Simulation summary

Calculations on LiSbOSe (R3m) with DFT-PBE yield a computed lowest direct bandgap of 1.936 eV.
Calculations on LuYSi2O7 (C2) ((001)-plane biaxial strain: -1.5%) with DFT-PBE yield a hole effective mass (harmonic mean over directions) of 2.801 m_0, an energy relative to the unstrained structure of 4.167 meV per atom and an average of the two in-plane principal stresses (tension taken as positive) of -3.275 GPa.
With rev-vdW-DF2, we obtain for FeSe (Fm-3m) (remark: not the ground state; doubtful) a ΔE (vs. P4/nmm phase) of 365.7 meV per atom.
With DFT-PBEsol, we obtain for TaNSe (P21/c) an average volume per atom of 14 Å³/atom.
Calculations on CdI2-type VTe2 with DFT (LDA) yield a wavenumber of the lowest-lying optical phonon at the Brillouin zone centre (negative if imaginary) of 112.9 cm^-1.
Calculations on 3C-SiC (F-43m) ((111)-plane biaxial strain: -0.5%) with PET-OMat-S (machine-learned potential) yield an average volume per atom of 10 Å³/atom. In the lab, unstrained SiC (F-43m) shows a volume of 10.35 Å³/atom (diffraction).
With rev-vdW-DF2, we obtain for Pb4S2SeTe (Pmm2) (remark: without LO-TO splitting) a highest optical phonon frequency at Γ of 231 cm^-1.
With PET-OMAD-S (machine-learned potential), we obtain for Si3As4 (I-43d) (remark: without LO-TO splitting) a highest optical phonon frequency at Γ of 400 cm^-1.
With PET-OMat-S (machine-learned potential), we obtain for NiSe (F-43m) an incompressibility of 86 GPa.
Calculations on CoCrLi2P2 (P-4m2) with WC yield a total magnetic moment per atom of 0.3 μB/atom.
With DFT-r2SCAN, we obtain for PdIrSi2 (Pmn21) ((001)-plane biaxial strain: -1.5%) a maximum first-shell Ir–neighbour separation r_max of 2.996 Å and a relative change in the (001) interplanar spacing of 1.303 %.
With PET-MAD-S 1.6 (machine-learned potential), we obtain for CdNaP (P63mc) an incompressibility of 32 GPa.
Calculations on Sr2TiNbO6 (P4/mmm) (-3% biaxial strain in the (001) plane, other dimensions held) with DFT-PBE yield a near-Fermi-level density of states (DOS, window half-width ≈ 0.2 eV) of 0.186 states/eV per atom, an energy relative to the unstrained structure of 34.42 meV per atom and an average of the two in-plane principal stresses (tension taken as positive) of -15.32 GPa.
Calculations on Li5ClBr4 (I4/mmm) with SevenNet-l3i5 (machine-learned potential) yield a Hill shear modulus of 15.82 GPa, a VRH Young's modulus of 39.95 GPa, an elastic stiffness coefficient c11 of 51.42 GPa, an elastic stiffness coefficient c12 of 14.13 GPa, an elastic stiffness coefficient c13 of 19.54 GPa and an elastic stiffness coefficient c33 of 42.94 GPa.
With SevenNet-0 (machine-learned potential), we obtain for AlB2-type TiB2 (P6/mmm) an elastic stiffness coefficient c44 of 151.0 GPa, a Poisson's ratio (Voigt–Reuss–Hill average) of 0.272, an aggregate compressional wave velocity VP of 9.928 km/s, an aggregate shear-wave velocity VS of 5.557 km/s and a Debye temperature derived from elastic moduli of 899.2 K. Experiment gives it a C44 of 250 GPa (hexagonal, single crystal, 298 K), a Poisson's ratio of 0.11 (AlB2 type), a longitudinal speed of sound of 11.23 km/s (ceramic, hot pressed, 98.9% TiB2, 1% void fraction), a transverse speed of sound of 7450 m/s, or 7.45 km/s (ceramic, ultrasonic) and a Debye temperature of 1024 K.
Calculations on SnCuAg (I4mm) with DFT-r2SCAN yield an average volume per atom of 18 Å³/atom.
Calculations on Ir4ScSm (F-43m) with DFT-PBEsol yield a total magnetic moment per atom of 0.9 μB/atom.
Calculations on HfGeSi4N8 (R3m) with DFT-PBE yield an average volume per atom of 10 Å³/atom.
With HSE06@PBE, we obtain for ZnSiN2 (R3m) (at 9 GPa) a computed band gap of 2.4 eV.
With Tersoff (force field), we obtain for SiGe (P-3m1) ((0001)-plane biaxial strain: +2.4%) (remark: without LO-TO splitting) a highest optical phonon frequency at Γ of 503 cm^-1. Measurements on Si0.5Ge0.5 (diamond-type random alloy, Fd-3m) find a highest zone-centre phonon of 490 cm⁻¹ (film, 300 K, Raman scattering).
Calculations on MgSiO3 (R3c) ((0001)-plane biaxial strain: -1.2%) with PBE0@PBE yield a computed lowest direct bandgap of 8.062 eV. As measured, unstrained MgSiO3 (enstatite, Pbca) has a band gap of 8.8 eV (300 K, normal-incidence specular reflectance).
With DFT-PBE, we obtain for V5B4C2 (Cmmm) a highest spin moment of any atom of 0.000 μ_B.
Calculations on WTa3C2N2 (Cm) with DFT-PBE yield an average volume per atom of 11 Å³/atom.
Calculations on ZrHf3O8 (Amm2) with PET-OMAD-S (machine-learned potential) yield an average volume per atom of 11 Å³/atom.
Calculations on RhCoPb3O6 (C2/c) with PBE+U yield an average volume per atom of 15 Å³/atom.
With r2SCAN+D3(BJ), we obtain for ZnSn2CdO4 (Pmm2) a formation energy per atom of -1.2 eV per atom.
With DFT (LDA), we obtain for MnW2B2 (P4/mbm) a near-Fermi-level density of states (DOS, window half-width ≈ 0.2 eV) of 0.633 states/eV per atom, a spin polarization around the Fermi energy of 25.71 % and a highest spin moment of any atom of 1.489 μ_B.
With DFT-PBEsol, we obtain for Zn4HgS3Se2 (R3m) a formation energy per atom of -0.6 eV per atom.
Calculations on β-NaS (P63/mmc) (+1% biaxial strain in the (0001) plane) with DFT-PBEsol yield an average volume per atom of 22 Å³/atom. Experiment gives unstrained NaS (R-3m) a volume of 26.23 Å³/atom (diffraction).
With r2SCAN+D3(BJ), we obtain for Mo2W2S3Se5 (Cm) an a-axis length of 26.19 Å, a cell length b of 3.250 Å, a unit-cell parameter c of 5.630 Å, a density of 7.454 g/cm^3, an average distance from each atom to its closest neighbor of 2.455 Å and an angle between the a and c axes of the conventional cell of 102.4 °.
Calculations on Mg4SnSiO8 (F-43m) (-2.4% biaxial strain in the (001) plane) with DFT-PBEsol yield an energy relative to the unstrained structure of 10.37 meV per atom and an average of the two in-plane principal stresses (tension taken as positive) of -6.668 GPa.
With DFT-PBE, we obtain for delta′-NbN (under biaxial strain of +1.6% in the (0001) plane, other dimensions fixed) an average distance from each atom to its closest neighbor of 2.235 Å, a minimum distance from Nb to its nearest neighbors of 2.235 Å and a maximum first-shell Nb–neighbour separation r_max of 2.235 Å.